Computed values

SCAN predicts that intermetallic RuIr (P-3m1) (remark: doubtful: it includes the strain energy of another functional's geometry) has a formation enthalpy of 0.0 eV per atom.

DFT-PBE gives an atomically thin sheet of GeSe (germanium(II) selenide) an E_vac − E_CBM of 3.4 eV.

DFT-PBE gives the strontium scandium niobium oxide SrSc2NbO6 (R32) (pressure: 6 GPa) a density of states at the Fermi level of 0.607 states/eV per atom.

DFT-HSE06 gives zinc-blende ZnS (+1.5% [001]/[110] shear strain) a computed energy gap of 3.4 eV. In the lab, unstrained ZnS (cubic, F-43m) shows a band gap of 3.8 eV (single crystal).

DFT-r2SCAN gives Ge3N2P2 (Pm) a mean density of states in a window of roughly ±0.4 eV centred on EF of 0.100 states/eV per atom.

GFN1-xTB (tight binding) gives Ag (Fm-3m) a GH of 21.96 GPa, a polycrystalline Young's modulus (Hill) of 61.85 GPa, an elastic stiffness constant C11 of 130.5 GPa, an elastic stiffness constant C12 of 103.2 GPa, an elastic stiffness constant C44 of 30.19 GPa and a Poisson's ratio (Voigt–Reuss–Hill average) of 0.408. When Ag (Fm-3m) is measured, the shear modulus is 28 GPa (single crystal), the Young's modulus is 82.7 GPa (293 K, isotropic aggregate), the C11 is 124 GPa (A1, single crystal, 298 K, adiabatic), the C12 is 93 GPa (single crystal, 300 K), the C44 is 46.1 GPa and the Poisson's ratio is 0.37 (polycrystal, 295 K).

DFT-PBEsol predicts that ordered TiSi0.75Ge0.25 (P2/m) (+1% equibiaxial strain in (001)) has a mean density of states in a window of roughly ±0.2 eV centred on EF of 0.546 states/eV per atom.

DFT-PBE gives intermetallic IrCo (Pm) (-1% equibiaxial strain in (010)) a cell volume per atom of 13 Å³ per atom.

rSCAN predicts that Ga2AlSb3 (I-4m2) has a directionally averaged hole effective mass (harmonic mean) of 0.103 mₑ.

DFT-PBE gives RuCo11 (Pmm2) (-3% biaxial strain in the (001) plane, other dimensions held) a mean density of states in a window of roughly ±0.4 eV centred on EF of 1.096 states/eV per atom, a spin polarisation of the electronic states near the Fermi level of -22.33 %, a maximum site-projected spin moment of 1.654 Bohr magnetons and an average in-plane normal stress (+ tensile, − compressive) of -17.35 GPa.

DFT-PBE predicts that L10 FePd (collinear AFM, moments changing sign from one (110) plane to the next) (remark: doubtful) has a mean density of states in a window of roughly ±0.4 eV centred on EF of 1.531 states/eV per atom.

DFT-PBEsol predicts that SrCaZrMnO6 (Pmmm) has a cell volume per atom of 12 Å³ per atom.

SevenNet-l3i5 (machine-learned potential) predicts that rhombohedral elemental antimony (R-3m) (pressure: 1.5 GPa) has a cell volume per atom of 31 Å³ per atom. In the lab, Sb (R-3m) at ambient pressure shows a volume of 30.20 Å³/atom (diffraction).

DFT-PBE gives Lu2Fe12P7 (P-6) a maximum site-projected spin moment of 1.300 Bohr magnetons.

DFT-r2SCAN predicts that Zn2SnGeO6 (C2/m) (-1% uniaxial strain along [001]) has a me* of 0.25 mₑ.

rigid-ion Morse (force field) predicts that ordered ZrGe0.5Si0.5O4 (I-4) has a cell volume per atom of 10 Å³ per atom.

DFT (LDA) gives Ga2Ge2Te5 (P-3m1) (-1% equibiaxial strain in (0001)) a computed energy gap of 0.0 eV.

DFT-PBEsol predicts that ordered Sn0.75Si0.25O2 (Pmm2) has a density of 6.401 g/cm³, a mean distance to the closest neighbouring atom of 1.923 Å, a unit-cell edge length a of 6.544 Å, a lattice parameter b of 6.586 Å and a c-axis lattice parameter of 6.166 Å.

DFT-PBEsol predicts that the strontium lead titanium oxide SrPbTi2O6 (I-42m) (+1% equibiaxial strain in (001)) has a unit-cell edge length a of 5.573 Å, a c-axis lattice parameter of 7.781 Å, a density of 6.688 g/cm³, a mean distance to the closest neighbouring atom of 2.105 Å, a shortest center-to-vertex distance in the Sr coordination polyhedron of 2.684 Å and a longest Sr–X distance (X = first-shell neighbor) of 2.855 Å.

DFT-HSE06 gives an atomically thin sheet of Bi2GeTe4 a computed energy gap of 1.4 eV.

rVV10 predicts that MoPtSe4 (P2/m) (remark: not the ground state) has a mean density of states in a window of roughly ±0.2 eV centred on EF of 0.619 states/eV per atom, a spin polarisation of the electronic states near the Fermi level of 0.84 % and a maximum site-projected spin moment of 0.317 Bohr magnetons.

rVV10 gives C2FeN2S2 (P-1) (-1.6% equibiaxial strain in (001)) a maximum site-projected spin moment of 1.535 Bohr magnetons, an elastic strain energy of 2.921 meV per atom and an average in-plane normal stress (+ tensile, − compressive) of -1.891 GPa. Experiment gives unstrained C2FeN2S2 (C2/m) an ordered moment of 4.95 μB (for Fe, 10 K, neutron powder diffraction).

PBE+U gives intermetallic TmEuHg2Sn (P4_2/mnm) a formation enthalpy of -0.4 eV per atom.

DFT (LDA) gives Ge2Se3Sn (P3m1) a bulk modulus B0 of 51 GPa.